How well do first-principles methods describe C2H4BrN3 (P21/c)?

### Volume
| source | value | notes |
|---|---|---|
| r2SCAN+rVV10 | 11.58 Å³/atom | calculated |
| lab | 12.22 Å³/atom | 291 K, diffraction |